Simulation summary

Q: What does r²SCAN give for AuBSe₂ (P3m1)?
A: The DOS within ~0.2 eV of EF is 0.271 states/eV per atom.

Task: estimate the r²SCAN result for PdAu (R-3m) (+2.4% biaxial strain in the (0001) plane).
Answer: DOS within ~0.2 eV of EF 0.581 states/eV per atom, mean Fermi velocity ⟨vF⟩ 5.226 10⁵ m/s and average in-plane normal stress (+ tensile, − compressive) 4.724 GPa

Task: estimate the GGA-PBEsol result for ordered Hf₀.₂₅Ti₀.₇₅N (C2/m).
Answer: DOS within ~0.2 eV of EF 0.416 states/eV per atom

Task: estimate the r2SCAN+rVV10 result for Cu₃GeO₄ (Cm) (3 GPa).
Answer: DOS within ~0.2 eV of EF 0.498 states/eV per atom

Task: estimate the DFT-LDA result for CdIn (P6̄m2).
Answer: DOS within ~0.2 eV of EF 0.408 states/eV per atom, stiffness matrix element C11 60.50 GPa, stiffness matrix element C12 54.33 GPa, stiffness matrix element C13 45.16 GPa, stiffness matrix element C33 66.90 GPa and stiffness matrix element C44 -3.23 GPa

Q: What does GGA-PBE give for TiWCP (P6̄m2) (ε_[0001] = -0.5%, uniaxial)?
A: The DOS within ~0.2 eV of EF is 0.417 states/eV per atom, the ΔE vs. the undeformed cell is 0.283 meV atom⁻¹ and the σ_uniaxial (tensile > 0) is -1.269 GPa.

Task: estimate the DFT-LDA result for InBi (P4/nmm) (+0.5% biaxial strain in the (001) plane).
Answer: DOS within ~0.2 eV of EF 0.282 states/eV per atom

Task: estimate the DFT-LDA result for YCo₅ (P6/mmm) (ε_[0001] = -2.25%, uniaxial).
Answer: DOS within ~0.2 eV of EF 1.788 states/eV per atom and near-EF spin polarization -60.65 %

Q: What does GGA-PBEsol give for IrCoNiSi₆ (P3m1)?
A: The DOS within ~0.2 eV of EF is 0.240 states/eV per atom.

Q: What does r²SCAN give for rammelsbergite (NiAs₂) (Pnnm)?
A: The DOS within ~0.2 eV of EF is 0.363 states/eV per atom.

Q: What does DFT-LDA give for Ni8PI (P-4) (remark: doubtful)?
A: The DOS within ~0.2 eV of EF is 0.774 states/eV per atom.

Q: What does GGA-PBEsol give for NaSb (P4/mmm) (cell parameters taken from NaBi)?
A: The DOS within ~0.2 eV of EF is 0.372 states/eV per atom and the mean Fermi velocity ⟨vF⟩ is 10.75 10⁵ m/s.

Task: estimate the GGA-PBEsol result for SrCaMn₂Bi₄ (P4mm) (ε_[100] = -1.2%, uniaxial) (remark: not the ground state; doubtful).
Answer: DOS within ~0.2 eV of EF 0.643 states/eV per atom

Q: What does r²SCAN give for In3AlGaN2Sb3 (Cm)?
A: The DOS within ~0.2 eV of EF is 0.157 states/eV per atom.

Q: What does r²SCAN give for Ti (Im3̄m)?
A: The DOS within ~0.2 eV of EF is 2.215 states/eV per atom and the mean Fermi velocity ⟨vF⟩ is 3.040 10⁵ m/s.

Q: What does GGA-PBEsol give for ZrTiInC (P6̄m2)?
A: The DOS within ~0.2 eV of EF is 0.293 states/eV per atom.

Q: What does GGA-PBE give for FePtNi₆ (P4/mmm) (uniaxially strained by +3% along [110], zero transverse strain)?
A: The DOS within ~0.2 eV of EF is 1.281 states/eV per atom, the near-EF spin polarization is -67.91 %, the largest local spin magnetic moment μ_spin is 2.911 Bohr magnetons, the ΔE vs. the undeformed cell is 10.54 meV atom⁻¹ and the σ_uniaxial (tensile > 0) is 8.990 GPa.

Q: What does vdW-DF give for Ir₂Pt₂GeSi₃ (Pm)?
A: The DOS within ~0.2 eV of EF is 0.144 states/eV per atom.

Q: What does MS2 give for Pd ((001) biaxial strain, ε∥ = +2%, ε⊥ = 0)?
A: The DOS within ~0.2 eV of EF is 1.997 states/eV per atom and the mean Fermi velocity ⟨vF⟩ is 2.984 10⁵ m/s.

Q: What does GGA-PBEsol give for L12 Pt₃In?
A: The DOS within ~0.2 eV of EF is 0.747 states/eV per atom and the mean Fermi velocity ⟨vF⟩ is 3.942 10⁵ m/s.

Task: estimate the DFT-LDA result for PtCoGeSi (Pmn2₁).
Answer: DOS within ~0.2 eV of EF 0.275 states/eV per atom

Q: What does GGA-PBEsol give for Ti₂W₂Cu (Cm)?
A: The DOS within ~0.2 eV of EF is 1.028 states/eV per atom.

Q: What does GGA-PBEsol give for ordered Sn₀.₅Ge₀.₅ (F4̄3m) (remark: doubtful)?
A: The DOS within ~0.2 eV of EF is 0.040 states/eV per atom.

Task: estimate the GGA-PBE result for orthorhombic Ag₃Sn ((010) in-plane biaxial strain of +1.5%).
Answer: DOS within ~0.2 eV of EF 0.281 states/eV per atom and average in-plane normal stress (+ tensile, − compressive) 1.824 GPa

Q: What does GGA-PBEsol give for ScMg3 (Pm-3m)?
A: The DOS within ~0.2 eV of EF is 0.905 states/eV per atom, the mean Fermi velocity ⟨vF⟩ is 4.291 10⁵ m/s, the isotropic shear modulus μ (Hill approximation) is 16.93 GPa, the polycrystalline Young's modulus (Hill) is 45.17 GPa, the stiffness matrix element C11 is 48.66 GPa and the stiffness matrix element C12 is 43.56 GPa.

Q: What does GGA-PBE give for a freestanding sheet of HfVSe₄ (cell parameters taken from HfVS₄)?
A: The DOS within ~0.2 eV of EF is 0.467 states/eV per atom, the near-EF spin polarization is 49.72 % and the largest local spin magnetic moment μ_spin is 1.045 Bohr magnetons.

Q: What does GGA-PBE give for Co (Fm3̄m) ((110) biaxial strain, ε∥ = +1%, ε⊥ = 0)?
A: The DOS within ~0.2 eV of EF is 1.216 states/eV per atom, the mean Fermi velocity ⟨vF⟩ is 3.627 10⁵ m/s, the near-EF spin polarization is -74.47 %, the largest local spin magnetic moment μ_spin is 1.656 Bohr magnetons, the ΔE vs. the undeformed cell is 3.321 meV atom⁻¹ and the average in-plane normal stress (+ tensile, − compressive) is 4.833 GPa.
Measurements on Co (cubic close-packed (fcc), nanocrystalline, Fm-3m) find an ordered moment of 1.8 μB (film, 21.6 nm, for Co, 300 K, SQUID magnetometry).

Q: What does GGA-PBE give for ZrTaC (R3m)?
A: The DOS within ~0.2 eV of EF is 0.624 states/eV per atom and the mean Fermi velocity ⟨vF⟩ is 4.073 10⁵ m/s.

Task: estimate the r2SCAN+D3(BJ) result for Cu₂ZnSnO₄ (P4mm) (3 GPa).
Answer: DOS within ~0.2 eV of EF 0.266 states/eV per atom

Q: What does GGA-PBE give for ordered Zr₀.₅Ti₀.₅Si₂ (Amm2) (8 GPa)?
A: The DOS within ~0.2 eV of EF is 0.217 states/eV per atom.

Q: What does GGA-PBEsol give for Zr₂Rh (I4/mcm) ((001) in-plane biaxial strain of -0.75%)?
A: The DOS within ~0.2 eV of EF is 1.329 states/eV per atom, the ΔE vs. the undeformed cell is 1.439 meV atom⁻¹ and the average in-plane normal stress (+ tensile, − compressive) is -1.802 GPa.

Task: estimate the WC result for Y₃Ag₂HgMg₃ (Amm2).
Answer: DOS within ~0.2 eV of EF 1.027 states/eV per atom